norsethite BaC2MgO6 [R-3m, rhombohedral] by DFT-HSE06 → volume 12.3 Å³ per atom; vs measured: volume = 12.21 Å³/atom (diffraction)
O2Zr [P-3m1, trigonal] by HSE06+D3 → volume 13.6 Å³ per atom; vs measured: O2Zr (P21/c): volume = 11.70 Å³/atom (diffraction)
Ti2RuBeP2 [P-4m2] by r2SCAN+rVV10 → volume 12.7 Å³ per atom
CuLiNa2S2 [P4/nmm, tetragonal] by DFT-r2SCAN → volume 16.9 Å³ per atom
RbLuS2 [R-3m] by DFT-PBE → volume 26.6 Å³ per atom; vs measured: volume = 26.25 Å³/atom (293 K, diffraction)
Mn7Pd6Ge5 [P-62m] by DFT-r2SCAN → volume 15.4 Å³ per atom
Br2Ti [P-3m1, trigonal] by r2SCAN+U+rVV10 → volume 27.2 Å³ per atom
BSc [R-3m, rhombohedral] by DFT-PBE → volume 13.8 Å³ per atom
Ni2O3Pd [P-3m1, trigonal] by DFT-r2SCAN → volume 9.8 Å³ per atom
K4NaTe3 [I4/m, tetragonal] by r2SCAN+rVV10 → volume 34.7 Å³ per atom
AgF3Ni [P-31m, trigonal] by r2SCAN+U → volume 14.1 Å³ per atom
F6Mn7O4 [I-4m2, tetragonal] by r2SCAN+U → volume 12.3 Å³ per atom
FeNi5 [P6322] by DFT-r2SCAN → volume 10.7 Å³ per atom
Li2FeS2 [P21/m] by DFT-r2SCAN → volume 16.4 Å³ per atom
As3EuRh4 [P4/mmm, tetragonal] by DFT-r2SCAN → volume 17.6 Å³ per atom
Li2O4S [Cmcm, orthorhombic] by DFT-r2SCAN → volume 9.7 Å³ per atom; vs measured: Li2O4S (P21/c): volume = 11.70 Å³/atom (diffraction)
CsF6Np [R-3, rhombohedral] by DFT-r2SCAN → volume 19.2 Å³ per atom
Li3Mn7Cu3P7 [Cm] by DFT-r2SCAN → volume 15.8 Å³ per atom
L21 FeGaNi2 by DFT-PBE → volume 11.9 Å³ per atom
As2PtRb2 [Cmcm, orthorhombic] by DFT-r2SCAN → volume 30.9 Å³ per atom
Cl4Cs2O2Os [C2/m, monoclinic] by DFT-PBE → volume 31.1 Å³ per atom
BiCsF6Rb2 [R3, rhombohedral] by DFT-PBEsol → volume 23.4 Å³ per atom
CrNp2O6V [P2_1/c, monoclinic] by DFT-r2SCAN → volume 11.7 Å³ per atom
F6Na2RbSc [Pc, monoclinic] by DFT-r2SCAN → volume 14.6 Å³ per atom